Tb2Ge2O7 (P41212): calculated and measured properties

Volume: calculated: r2SCAN 13.22 Å³/atom; r2SCAN+rVV10 13.1 Å³/atom | lab: 13.32 Å³/atom (diffraction)